With HSE06@PBE, we obtain for InGaN2 (P3m1) (+4.5% biaxial strain in the (0001) plane) a theoretical band gap Eg of 1.14 eV. Experiment gives In0.5Ga0.5N (alloy, wurtzite, P63mc) a band gap of 1.75 eV (film, 295 K, optical absorption).
Calculations on Au3CuIn2 (No. 187) (under an applied pressure of 12 GPa) with WC yield a theoretical band gap Eg of 0.00 eV.
Calculations on CaMgW2Se8 (I-4) with AM05 yield a theoretical band gap Eg of 0.00 eV.
Calculations on LaBiSc2O6 (No. 164) with AM05 yield a theoretical band gap Eg of 1.46 eV.
With PBEsol, we obtain for Ga4N2PAs (No. 121) (under biaxial strain of +3% in the (110) plane) a theoretical band gap Eg of 0.00 eV.
Calculations on BiSbAs2O10 (No. 2) (under biaxial strain of +2% in the (100) plane) with PBE yield a theoretical band gap Eg of 0.89 eV.
Calculations on Au2PbS3 (Cc) (-0.5% uniaxial strain along [010]) with optB86b-vdW yield a theoretical band gap Eg of 0.35 eV.
Calculations on a free-standing 2D crystal of V2O5 with LDA yield a theoretical band gap Eg of 1.98 eV.
With PBE, we obtain for FeS (No. 225) (remark: not the ground state) a theoretical band gap Eg of 0.00 eV. As measured, FeS (hexagonal troilite, P-62c) has a band gap of 0.04 eV.
With LDA, we obtain for Al2AgCu (No. 187) (lattice parameters set to Co2AgCu values) a theoretical band gap Eg of 0.00 eV.
Calculations on ordered PbS0.5Se0.5 (No. 160) with HSE06 yield a theoretical band gap Eg of 1.27 eV. Experimentally, PbS0.5Se0.5 (alloy, Fm-3m) has a band gap of 0.33 eV (300 K).
With PBEsol, we obtain for ordered Si0.3125Ge0.6875 (No. 156) (remark: doubtful: the gap is so narrow that the bands may be crossed or inverted) a theoretical band gap Eg of 0.08 eV.
Calculations on NdIrAuSi3 (No. 187) with PBE yield a theoretical band gap Eg of 0.00 eV.
Calculations on FeMn (Pm-3m) (at 10 GPa) with PBEsol yield a theoretical band gap Eg of 0.00 eV.
With PBE, we obtain for TiTaRu2Si4 (No. 10) (lattice parameters set to TiTaNi2Si4 values) a theoretical band gap Eg of 0.00 eV.
With HSE06@PBE, we obtain for KLiNb2O6 (No. 146) ((0001)-plane biaxial strain: -3%, cell clamped out of plane) a theoretical band gap Eg of 6.05 eV.
With HSE06@PBE, we obtain for h-BN (P63/mmc) a theoretical band gap Eg of 4.78 eV. In the lab, BN (P63/mmc) shows a band gap of 6.4 eV (hexagonal, approximate).
With PBEsol0, we obtain for LiSiH3O3 (Pna21) a theoretical band gap Eg of 6.94 eV.
Calculations on Na4MoWO8 (F-43m) with HSE06@PBE yield a theoretical band gap Eg of 6.38 eV.
Calculations on ordered Si0.5Ge0.5 (No. 166) (under uniaxial strain of +2% in the [11-20] direction, other dimensions fixed) with HSE03 yield a theoretical band gap Eg of 0.76 eV. In the lab, Si0.5Ge0.5 (alloy, amorphous) shows an optical gap of 1.45 eV (film, hydrogenated a-Si,Ge:H, about 50 at.% Ge, glow discharge, Tauc plot).
Calculations on Sn4C3Ge (No. 38) with SCAN yield a theoretical band gap Eg of 0.00 eV.
With HSE06@PBE, we obtain for ordered ZnSe0.5Te0.5 (No. 156) (under uniaxial strain of +3% in the [0001] direction) a theoretical band gap Eg of 1.08 eV. In experiments on unstrained ZnSe0.5Te0.5 (alloy, F-43m), the band gap is 2.12 eV.
Calculations on MoSn4S10 (P-3m1) with HSE06 yield a theoretical band gap Eg of 0.00 eV.
With GW (G0W0@LDA), we obtain for tetragonal perovskite PbTiO3 a theoretical band gap Eg of 3.50 eV.
Calculations on W4S3Se4Te (No. 8) (under uniaxial strain of +1.6% in the [010] direction, other dimensions fixed) with PBE0@PBE yield a theoretical band gap Eg of 1.89 eV.
Calculations on Sc2Al3B3N8 (No. 6) (under an applied pressure of 8 GPa) with PBEsol yield a theoretical band gap Eg of 1.88 eV.
Calculations on CoCuSi4 (No. 166) (under biaxial strain of +1.5% in the (0001) plane) with BLYP yield a theoretical band gap Eg of 0.00 eV.
With HSE06@PBE, we obtain for PbNb2O6 (No. 146) (under biaxial strain of +0.5% in the (0001) plane) a theoretical band gap Eg of 4.52 eV.
Calculations on CuInS2 (P3m1) (on the lattice of CuInSe2) with HSE06+D3(BJ) yield a theoretical band gap Eg of 0.00 eV. Experimentally, unstrained CuInS2 (chalcopyrite, I-42d) has a band gap of 1.53 eV (300 K).
With LDA (VWN), we obtain for a free-standing 2D crystal of ordered InTe0.5Se0.5 (in-plane uniaxial ε = +1%, ⊥ shortest lattice translation) a theoretical band gap Eg of 1.00 eV.
Calculations on monoclinic TaTe2 (No. 12) (under biaxial strain of -0.5% in the (001) plane) with LDA yield a theoretical band gap Eg of 0.00 eV. In experiments on unstrained TaTe2 (C2/m), the band gap is 0 eV (metallic, no gap).
With WC, we obtain for BaSrHf2O6 (P4/mmm) (at 12 GPa) a theoretical band gap Eg of 3.68 eV.